* GeCl4 in I-42m, tetragonal: SCAN+rVV10 volume 28 A^3/atom [lab value: GeCl4 (P21/c): volume = 29.76 Å³/atom (193 K, diffraction)]
* RbSnInBr4Cl2 in C2, monoclinic, -1.6% biaxial strain in the (001) plane: PET-OMat-S (machine-learned potential) energy relative to the unstrained structure 1.583 meV/atom, half-trace of the in-plane stress tensor (compression negative) -0.406 GPa
* HfNiAl5 in P4/mmm, tetragonal: DFT-LDA E_form -0.5 eV per atom
* NbCu in Pmmn: r2SCAN meta-GGA E_form 0.1 eV per atom